Calculated properties

trigonal lithium metaniobate, uniaxial [1-100] strain of +1% / HSE06@PBE / computed electronic band gap 5.42 eV [experiment: unstrained LiNbO3 (R3c): optical gap = 3.68 eV (direct, stoichiometric composition)]
TiTaSi2 in P-6m2, +3.38% shear strain between [11-20] and [0001] / rev-vdW-DF2 / computed electronic band gap 0.00 eV
WMoSe2Te2 in P-6m2, no. 187, biaxial ε∥ = +1.2%, (0001) plane / r2SCAN+rVV10 / computed electronic band gap 0.70 eV
B2AsSb in R3m, no. 160 / GLLB-SC / computed electronic band gap 1.05 eV
MgSnS2, free-standing 2D crystal, uniaxial strain of +4% parallel to the shortest primitive vector / PBE+rVV10L / computed electronic band gap 1.46 eV
ScPb2NbO6 in Pmm2, no. 25, biaxial ε∥ = -1%, (010) plane / mBJ / computed electronic band gap 2.76 eV [experiment: unstrained ScPb2NbO6 (alloy, Pm-3m): band gap = 3.2 eV (optical absorption edge)]
Sc5InN6 in P2/m, no. 10, biaxial ε∥ = +0.8%, (001) plane / hybrid DFT (HSE06) / computed electronic band gap 1.53 eV
hexagonal boron nitride, under 3 GPa / GW (G0W0 from PBE) / computed electronic band gap 4.71 eV [experiment: BN (h-BN, P63/mmc) at ambient pressure: band gap = 6.1 eV]